First-principles data

formula & symmetry & system & theory & mean atomic volume [Å³ per atom] & experiment \\
\hline
BaSrTa2N2Se4 & I4mm & - & SevenNet-0 (machine-learned potential) & 23 & - \\
TaGaP & #129 & - & HSE03 & 16 & - \\
Cu₂GeSTe₂ & #44 & - & DFT (PBEsol) & 23 & - \\
Ag₂ZnGeTe₄ & #121 & - & vdW-DF2 & 35 & - \\
orthorhombic tridymite (SiO₂) & #20 & -1% (100) biaxial strain & HSE06 hybrid DFT & 15 & unstrained SiO2 (C2221): volume 15.08 Å³/atom (diffraction) \\
Ca₄LaYSe₆ & #12 & - & PET-OMAD-S (machine-learned potential) & 25 & - \\
Zr₂Ti₂PbSn & #107 & - & r2SCAN meta-GGA & 21 & - \\
CaLu2SbN & P4/mmm & - & r2SCAN+SOC & 21 & - \\
LuCoIn₅ & #123 & - & MS1 & 21 & - \\
CaScCu₂Pb₂ & #164 & +0.5% (0001) biaxial strain & DFT-LDA & 21 & - \\
LaRh₂Zn₃ & #191 & uniaxial strain ε = -1% along [1-100] & DFT (PBEsol) & 17 & - \\
W₂RuIr & #139 & - & SevenNet-l3i5 (machine-learned potential) & 15 & - \\